{"formula": "B2 ScRu", "sg": "Pm-3m", "xc": "DFT (PBEsol)", "lattice constant a [Å]": 3.169, "density [g/cm³]": 7.616, "mean distance to the nearest neighbour [Å]": 2.745, "shortest distance from Ru to its first shell of neighbours [Å]": 2.745, "longest distance from Ru to its first shell of neighbours [Å]": 2.745, "experimental value": "a = 3.203 Å (CsCl type), density = 7.4 g/cm³ (B2)"}
{"formula": "BaSnHf2O6", "sg": "Amm2", "case": "+1% [100] uniaxial strain", "xc": "DFT (PBE)", "lattice constant a [Å]": 8.446, "lattice constant b [Å]": 5.900, "lattice constant c [Å]": 5.991, "density [g/cm³]": 7.887, "mean distance to the nearest neighbour [Å]": 2.161, "shortest distance from Ba to its first shell of neighbours [Å]": 2.873}
{"formula": "LaLuAl2O6", "sg": "I-42m", "case": "+1% [110] uniaxial strain", "xc": "DFT (PBE)", "lattice constant a [Å]": 5.326, "lattice constant c [Å]": 7.556, "density [g/cm³]": 7.186, "mean distance to the nearest neighbour [Å]": 2.007, "shortest distance from La to its first shell of neighbours [Å]": 2.488, "longest distance from La to its first shell of neighbours [Å]": 2.915}
{"formula": "TaWSe4", "sg": "P-6m2", "xc": "PBE+D3(BJ)", "lattice constant a [Å]": 3.351, "lattice constant c [Å]": 12.68, "density [g/cm³]": 9.170, "mean distance to the nearest neighbour [Å]": 2.563, "experimental value": "W0.50Ta0.50Se2 (alloy, CdCl2 type, R-3m): density = 8.999 g/cm³ (powder, X-ray density)"}
{"formula": "MoReS4", "sg": "P-6m2", "xc": "PBE+D3(BJ)", "lattice constant a [Å]": 3.136, "lattice constant c [Å]": 11.93, "density [g/cm³]": 6.704, "mean distance to the nearest neighbour [Å]": 2.398, "shortest distance from Mo to its first shell of neighbours [Å]": 2.399, "longest distance from Mo to its first shell of neighbours [Å]": 2.399}
{"formula": "C14 TiMn2", "case": "+1.5% [1-100] uniaxial strain", "xc": "DFT (PBEsol)", "lattice constant a [Å]": 4.718, "lattice constant c [Å]": 7.690, "density [g/cm³]": 7.153, "mean distance to the nearest neighbour [Å]": 2.433, "shortest distance from Ti to its first shell of neighbours [Å]": 2.729, "longest distance from Ti to its first shell of neighbours [Å]": 2.891, "experimental value": "unstrained TiMn2 (C14, P63/mmc): a = 4.835, c = 7.933 Å"}
{"formula": "Ti5V3Si8", "sg": "Cmmm", "case": "+3% uniaxial strain along [001]", "xc": "r2SCAN meta-GGA", "lattice constant a [Å]": 8.314, "lattice constant b [Å]": 14.84, "lattice constant c [Å]": 3.602, "density [g/cm³]": 4.609, "mean distance to the nearest neighbour [Å]": 2.563, "shortest distance from Si to its first shell of neighbours [Å]": 2.539}
{"formula": "KCuMoN2", "sg": "P-4m2", "xc": "DFT (PBE)", "lattice constant a [Å]": 3.659, "lattice constant c [Å]": 6.262, "density [g/cm³]": 4.487, "mean distance to the nearest neighbour [Å]": 2.214, "shortest distance from Cu to its first shell of neighbours [Å]": 2.051, "longest distance from Cu to its first shell of neighbours [Å]": 2.051}
{"formula": "hexagonal diamond Si", "sg": "P6_3/mmc", "xc": "DFT (PBEsol)", "lattice constant a [Å]": 3.826, "lattice constant c [Å]": 6.326, "density [g/cm³]": 2.326, "mean distance to the nearest neighbour [Å]": 2.348, "shortest distance from Si to its first shell of neighbours [Å]": 2.348, "longest distance from Si to its first shell of neighbours [Å]": 2.366, "experimental value": "a = 3.8, c = 6.28 Å (Si(IV), hexagonal hP4, 293 K, metastable phase); Si (α): density = 2.33 g/cm³ (298 K)"}
{"formula": "Y2CdSe4", "sg": "Fd-3m", "case": "pressure: 1.5 GPa", "xc": "DFT-LDA", "lattice constant a [Å]": 11.39, "density [g/cm³]": 5.444, "mean distance to the nearest neighbour [Å]": 2.637, "experimental value": "Y2CdSe4 (spinel, Fd-3m) at ambient pressure: a = 11.65 Å"}
{"formula": "ReSTe", "sg": "R3m", "xc": "PBE+D3(BJ)", "lattice constant a [Å]": 3.238, "lattice constant c [Å]": 19.66, "density [g/cm³]": 9.655, "mean distance to the nearest neighbour [Å]": 2.500}
{"formula": "BiAs2SbSe3Te3", "case": "two-dimensional (2D) nanosheet", "xc": "DFT (PBEsol)", "lattice constant a [Å]": 4.024, "lattice constant b [Å]": 7.046, "mean distance to the nearest neighbour [Å]": 2.741, "height between the outermost atoms [Å]": 7.059}
{"formula": "MoP", "sg": "P63/mmc", "xc": "DFT (PBEsol)", "lattice constant a [Å]": 3.204, "lattice constant c [Å]": 12.74, "density [g/cm³]": 7.447, "mean distance to the nearest neighbour [Å]": 2.437, "shortest distance from P to its first shell of neighbours [Å]": 2.433, "longest distance from P to its first shell of neighbours [Å]": 2.448, "experimental value": "MoP (hexagonal, P-6m2): density = 7.34 g/cm³ (298 K)"}
{"formula": "ScNbSe2Te2", "case": "sheet", "xc": "DFT (PBE)", "lattice constant a [Å]": 3.672, "lattice constant b [Å]": 6.605, "mean distance to the nearest neighbour [Å]": 2.699, "height between the outermost atoms [Å]": 3.774}
{"formula": "chalcostibite CuSbS2", "sg": "Pnma", "case": "-0.8% biaxial strain in the (001) plane", "xc": "DFT (PBE)", "lattice constant a [Å]": 6.085, "lattice constant b [Å]": 3.803, "lattice constant c [Å]": 14.59, "density [g/cm³]": 4.908, "mean distance to the nearest neighbour [Å]": 2.347, "shortest distance from S to its first shell of neighbours [Å]": 2.293, "experimental value": "CuSbS2 (Pnma): a = 6.016, b = 3.797, c = 14.499 Å (diffraction, on the paper's own axes); unstrained CuSbS2 (chalcostibite, Pnma): density = 5.01 g/cm³ (calculated from X-ray cell)"}
{"formula": "PbGeCTe", "case": "two-dimensional (2D) nanosheet", "xc": "DFT (PBE)", "lattice constant a [Å]": 3.324, "mean distance to the nearest neighbour [Å]": 2.288, "height between the outermost atoms [Å]": 5.705, "shortest distance from Pb to its first shell of neighbours [Å]": 2.430, "longest distance from Pb to its first shell of neighbours [Å]": 2.430}
{"formula": "WMoSi4", "sg": "P2", "case": "under biaxial strain of +1.5% in the (100) plane", "xc": "DFT (PBEsol)", "lattice constant a [Å]": 4.547, "lattice constant b [Å]": 6.689, "lattice constant c [Å]": 8.057, "density [g/cm³]": 7.970, "mean distance to the nearest neighbour [Å]": 2.583, "shortest distance from W to its first shell of neighbours [Å]": 2.597}
{"formula": "BaAl4", "sg": "I4/mmm", "xc": "r2SCAN meta-GGA", "lattice constant a [Å]": 4.559, "lattice constant c [Å]": 11.33, "density [g/cm³]": 3.458, "mean distance to the nearest neighbour [Å]": 2.869, "shortest distance from Ba to its first shell of neighbours [Å]": 3.497, "longest distance from Ba to its first shell of neighbours [Å]": 3.636, "experimental value": "a = 4.566 Å (BaAl4 type), density = 3.54 g/cm³ (X-ray density)"}
{"formula": "InN", "xc": "DFT (PBEsol)", "lattice constant a [Å]": 3.539, "lattice constant c [Å]": 5.716, "density [g/cm³]": 6.901, "mean distance to the nearest neighbour [Å]": 2.157, "shortest distance from N to its first shell of neighbours [Å]": 2.157, "longest distance from N to its first shell of neighbours [Å]": 2.166, "experimental value": "a = 3.545, c = 5.703 Å (wurtzite), density = 6.9 g/cm³"}
{"formula": "In5AlPSb5", "sg": "Cm", "case": "+2% [100] uniaxial strain", "xc": "DFT-LDA", "lattice constant a [Å]": 19.76, "lattice constant b [Å]": 4.427, "lattice constant c [Å]": 8.865, "density [g/cm³]": 5.462, "mean distance to the nearest neighbour [Å]": 2.672, "shortest distance from P to its first shell of neighbours [Å]": 2.561}
{"formula": "MgZn4SeTe4", "sg": "Imm2", "xc": "DFT (PBE)", "lattice constant a [Å]": 4.354, "lattice constant b [Å]": 4.356, "lattice constant c [Å]": 30.80, "density [g/cm³]": 4.975, "mean distance to the nearest neighbour [Å]": 2.646, "shortest distance from Mg to its first shell of neighbours [Å]": 2.782}
{"formula": "In3Ga4AlSe8", "sg": "P3m1", "case": "+2% [1-100] uniaxial strain", "xc": "PBE+D3(BJ)", "lattice constant a [Å]": 3.912, "lattice constant c [Å]": 32.34, "density [g/cm³]": 5.029, "mean distance to the nearest neighbour [Å]": 2.541, "shortest distance from Al to its first shell of neighbours [Å]": 2.487, "longest distance from Al to its first shell of neighbours [Å]": 2.503}
{"formula": "CuSe", "sg": "P4/nmm", "case": "-0.8% [110] uniaxial strain", "xc": "PBE+D3(BJ)", "lattice constant a [Å]": 3.700, "lattice constant c [Å]": 5.249, "density [g/cm³]": 6.588, "mean distance to the nearest neighbour [Å]": 2.425, "shortest distance from Cu to its first shell of neighbours [Å]": 2.425, "longest distance from Cu to its first shell of neighbours [Å]": 2.630, "experimental value": "unstrained CuSe (klockmannite, P63/mmc): density = 5.99 g/cm³ (natural mineral)"}
{"formula": "TiPt2NiSi4", "sg": "Pm", "case": "+0.75% uniaxial strain along [010]", "xc": "DFT (PBE)", "lattice constant a [Å]": 5.496, "lattice constant b [Å]": 3.536, "lattice constant c [Å]": 6.107, "density [g/cm³]": 8.524, "mean distance to the nearest neighbour [Å]": 2.429, "shortest distance from Pt to its first shell of neighbours [Å]": 2.426}
{"formula": "Pb3SnTi2O9", "sg": "Cmmm", "xc": "DFT (PBEsol)", "lattice constant a [Å]": 5.617, "lattice constant b [Å]": 16.84, "lattice constant c [Å]": 3.983, "density [g/cm³]": 8.638, "mean distance to the nearest neighbour [Å]": 2.089}
{"formula": "LaAlO3", "sg": "Imma", "case": "at 9 GPa", "xc": "DFT-LDA", "lattice constant a [Å]": 5.230, "lattice constant b [Å]": 7.389, "lattice constant c [Å]": 5.245, "density [g/cm³]": 7.010, "mean distance to the nearest neighbour [Å]": 1.977, "experimental value": "LaAlO3 (rhombohedral perovskite, R-3c) at ambient pressure: density = 6.51 g/cm³"}
{"formula": "HfZr3O8", "sg": "P-42m", "xc": "r2SCAN meta-GGA", "lattice constant a [Å]": 5.081, "lattice constant c [Å]": 5.212, "density [g/cm³]": 7.159, "mean distance to the nearest neighbour [Å]": 2.063}
{"formula": "HfZr2VN4", "sg": "P4mm", "case": "under biaxial strain of +2% in the (001) plane", "xc": "DFT (PBE)", "lattice constant a [Å]": 3.256, "lattice constant c [Å]": 8.898, "density [g/cm³]": 8.239, "mean distance to the nearest neighbour [Å]": 2.171, "shortest distance from Zr to its first shell of neighbours [Å]": 2.143, "longest distance from Zr to its first shell of neighbours [Å]": 2.358}
{"formula": "CoPd2Ni3", "sg": "C2", "xc": "DFT (PBEsol)", "lattice constant a [Å]": 7.756, "lattice constant b [Å]": 4.492, "lattice constant c [Å]": 4.864, "density [g/cm³]": 10.35, "mean distance to the nearest neighbour [Å]": 2.516, "β of the conventional cell [°]": 122.0}
{"formula": "Ba2TiSnO6", "sg": "Amm2", "case": "-2% [001] uniaxial strain", "xc": "r2SCAN meta-GGA", "lattice constant a [Å]": 8.131, "lattice constant b [Å]": 5.806, "lattice constant c [Å]": 5.703, "density [g/cm³]": 6.627, "mean distance to the nearest neighbour [Å]": 2.127, "shortest distance from Ba to its first shell of neighbours [Å]": 2.798}
{"formula": "Hf2ZrN2", "sg": "R-3m", "case": "under biaxial strain of -1.2% in the (10-10) plane", "xc": "DFT (PBE)", "lattice constant a [Å]": 3.248, "lattice constant c [Å]": 23.12, "density [g/cm³]": 11.34, "mean distance to the nearest neighbour [Å]": 2.250, "shortest distance from Zr to its first shell of neighbours [Å]": 2.290, "longest distance from Zr to its first shell of neighbours [Å]": 2.307}
{"formula": "rock salt TaC", "sg": "Fm-3m", "xc": "DFT (PBE)", "lattice constant a [Å]": 4.476, "density [g/cm³]": 14.29, "mean distance to the nearest neighbour [Å]": 2.238, "experimental value": "a = 4.455 Å (face-centred cubic), density = 14.65 g/cm³ (cubic, single crystal, 298 K)"}